Computed values

InAlPAs (Pmm2, No. 25) by SevenNet-l3i5 (machine-learned potential) => volume 24.9 Å³ per atom
Hg₄STe₂Se (Pmm2, No. 25), in the unit cell of Cd₄STe₂Se by r²SCAN => nearest-neighbor distance averaged over all atoms 2.667 angstrom, mean distance between the mercury site and the 4 closest atoms 2.724 angstrom
ordered Sn₀.₅Ge₀.₅ (Pm, No. 6) by GGA-PBEsol => length of lattice vector a 7.501 angstrom, lattice parameter b 4.323 angstrom, unit cell dimension c 10.56 angstrom, D_calc 5.566 g cm⁻³, nearest-neighbor distance averaged over all atoms 2.606 angstrom, angle between the a and c axes of the conventional cell 90.10 degrees
Pb₃ZrNb₂O₉ (P4/mmm, No. 123), (001) plane strained biaxially by +2% by GGA-PBEsol => volume 13.9 Å³ per atom
SrIr₂ (Fd-3m, No. 227) by WC => volume 18.7 Å³ per atom
zinc aluminum selenide (I-4, No. 82), -3% strain along [001], no Poisson relaxation by GGA-PBE (remark: doubtful) => hole effective mass (harmonic mean over directions) 0.422 m_0
kutnahorite (CaMnC₂O₆) by GGA-PBEsol => maximum local spin moment 4.481 μ_B
In3PAsSb (Pm) by MACE-MPA-0 (machine-learned potential) => heat of formation -0.17 eV/atom
Hf2TiMoC4 (C2/m), -1% uniaxial strain along [010] by PET-OMAD-S (machine-learned potential) => volume 11.0 Å³ per atom
SnGe3Si2N8 (Pm), +6.75% shear strain between [001] and [010] by GGA-PBE (remark: doubtful) => hole effective mass (harmonic mean over directions) 1.958 m_0
InNbC₂ (P6₃mc, No. 186), (0001) plane strained biaxially by -4.5% by HSE06@PBE => theoretical E_g 1.02 eV
Si₄GeC₃ (P-43m, No. 215) by GGA-PBE (remark: doubtful) => DOS near E_F (about ±0.2 eV) 0.112 states/eV per atom
ordered Mg₀.₅Zn₀.₅O (Cmmm, No. 65) by GGA-PBE => distance from oxygen to the furthest atom in its first coordination sphere 2.032 angstrom
ordered Hg₀.₅Zn₀.₅Se (P3m1, No. 156), at p = 1 GPa by Stillinger-Weber (force field) (remark: without LO-TO splitting) => highest phonon wavenumber at q = 0 (without LO–TO splitting) 322 cm^-1
ZnAl6SnN8 (Pm), -3% uniaxial strain along [010] by GGA-PBE => theoretical E_g 2.09 eV
rock-salt InSb (Fm-3m), -0.5% uniaxial strain along [111] by GGA-PBEsol => E_strained − E_unstrained -0.026 meV atom⁻¹, σ (uniaxial, tension positive) -0.026 GPa
Ga2AlSb3 (P3m1), +2% biaxial strain in the (10-10) plane by PET-MAD-S 1.6 (machine-learned potential) => volume 30.0 Å³ per atom
rhombohedral Bi2Se3 (R-3m) by GFN1-xTB (tight binding) => volume 25.7 Å³ per atom [expt.: volume 28.38 Å³/atom (diffraction)]
MnCoPtPd (Pmm2, No. 25) by PET-OMat-S (machine-learned potential) => heat of formation -0.15 eV/atom
Pt2NiAg2Cu7 (Pmm2), +2% biaxial strain in the (001) plane, other dimensions held by r²SCAN => DOS near E_F (about ±0.4 eV) 0.438 states/eV per atom
WMoSe₂Te₂ (Pm, No. 6), +1.8% [100]/[010] shear strain by GGA-PBE => DOS near E_F (about ±0.4 eV) 0.306 states/eV per atom
tetragonal strontium magnesium tungstate, +0.8% uniaxial deformation along [001] by GGA-PBEsol => E_strained − E_unstrained 0.425 meV atom⁻¹, σ (uniaxial, tension positive) 1.531 GPa
ordered W₀.₅Mo₀.₅Te₂, 2D sheet, uniaxial ε = +6% along the shortest lattice translation by GGA-PBE => transverse in-plane strain ε_trans -1.503 %
wolframite-type scandium orthoniobate (P2/c, No. 13), (001) plane strained biaxially by -1% by r²SCAN (remark: doubtful) => hole effective mass (harmonic mean over directions) 2.737 m_0